First-principles data

formula	symmetry	system	theory	remark	result	lab value
ordered Ge₁.₅Si₁.₅N₄	P3, #143	-	PET-OMAD-S (machine-learned potential)	-	bulk modulus 197 GPa	-
linzhiite (FeSi₂)	-	[100] axis strained uniaxially by +0.75%	LAK	-	volume 12.4 Å³/atom	unstrained FeSi2 (P4/mmm): volume = 12.47 Å³/atom (diffraction)
AlSn	P63/mmc	-	r2SCAN	-	volume 23.5 Å³/atom	-
WMoN	P2/m	-	r2SCAN	-	lattice constant a 4.991 Å; lattice constant b 2.872 Å; lattice constant c 5.296 Å; density 13.55 g/cm³; mean distance to the nearest neighbour 2.148 Å; β of the conventional cell 108.4 °	-
Ni₄NbGe₃	Pm, #6	-	LDA	-	density of states within about 0.2 eV of the Fermi level 0.600 states/eV per atom	-
ZrWGe	Ima2	-	PET-OMAD-S (machine-learned potential)	-	volume 17.0 Å³/atom	-
β-Si3N4	P63/m	at 10 GPa	PBEsol	-	lattice constant a 7.526 Å; lattice constant c 2.877 Å; density 3.301 g/cm³; mean distance to the nearest neighbour 1.715 Å; shortest distance from N to its first shell of neighbours 1.713 Å; longest distance from N to its first shell of neighbours 1.721 Å	Si3N4 (hexagonal, P63/m) at ambient pressure: a = 7.608, c = 2.911 Å (298 K, hexagonal form with the shorter c axis); Si3N4 (β, P63/m) at ambient pressure: density = 3.192 g/cm³ (single crystal, flotation)
SnGe₆Pb	P3m1, #156	-	PBEsol	-	density of states within about 0.2 eV of the Fermi level 0.288 states/eV per atom	-
GaTa	Cmmm	-3% uniaxial strain along [010]	PBE	-	volume 16.6 Å³/atom	-
Ga₃PAs₂	P3m1, #156	-	MACE-MPA-0 (machine-learned potential)	-	shear modulus (Hill average) 38.24 GPa; Young's modulus (Hill average) 97.36 GPa; elastic constant C11 128.9 GPa; elastic constant C12 46.46 GPa; elastic constant C13 38.76 GPa; elastic constant C33 137.4 GPa	-
GeS	-	nanosheet, uniaxial ΔL/L0 = +1.6% along the in-plane direction orthogonal to a shortest lattice vector	PBEsol	-	mean electron mass 0.18 m_e	-
ScGaInAlO₆	Cm, #8	+1.6% uniaxial deformation along [010], cell otherwise fixed	PBEsol	-	energy relative to the unstrained cell 2.573 meV/atom; uniaxial stress, positive in tension 4.729 GPa	-
Gd3CeO4	Amm2	at 10 GPa	PBE	-	net moment 3.04 μB/atom	-
ordered Ga₀.₇₅Al₀.₂₅P₀.₇₅As₀.₂₅	Cm, #8	[010] axis strained uniaxially by +3%	GW (G0W0 from PBE)	-	calculated band gap 1.78 eV	-
alpha-SnO	P4/nmm	-	PBE+D3	-	calculated smallest direct gap 1.995 eV	smallest direct gap = 2.27 eV
V₂STe₂	P-6m2, #187	ferromagnetic configuration	TPSS	-	net moment 0.24 μB/atom	-
CoMn₃Te₄	C2/m, #12	-	optB88-vdW	doubtful: it includes the strain energy of another functional's geometry	energy of formation 0.05 eV/atom	-
BiTe	R-3m, #166	-	PBE+D3(BJ)	-	volume 32.0 Å³/atom	BiTe (P-3m1): volume = 33.94 Å³/atom (diffraction)
ScTaGe₄	F222, #22	[100] axis strained uniaxially by -0.8%	LDA	-	density of states within about 0.2 eV of the Fermi level 0.355 states/eV per atom	-
zinc-blende ZnO	-	-	PBEsol	doubtful: it includes the strain energy of another functional's geometry	energy relative to the wurtzite structure 7.05 meV/atom	-
Fe	I4/mmm, #139	[100]–[001] shear strain: +2.25%	PBE	-	mean distance to the nearest neighbour 2.419 Å; shortest distance from Fe to its first shell of neighbours 2.419 Å; longest distance from Fe to its first shell of neighbours 2.532 Å	-
AuCuFe₂Sb₂	P-4m2, #115	-	MACE-MPA-0 (machine-learned potential)	-	volume 17.0 Å³/atom	-
Ti₅Al₂C₃ MAX phase	-	biaxially strained by +2% in the (0001) plane	MACE-MPA-0 (machine-learned potential)	-	volume 13.5 Å³/atom	-
costibite CoSbS	-	-	PET-OMat-S (machine-learned potential)	-	volume 17.2 Å³/atom	volume = 17.15 Å³/atom (diffraction)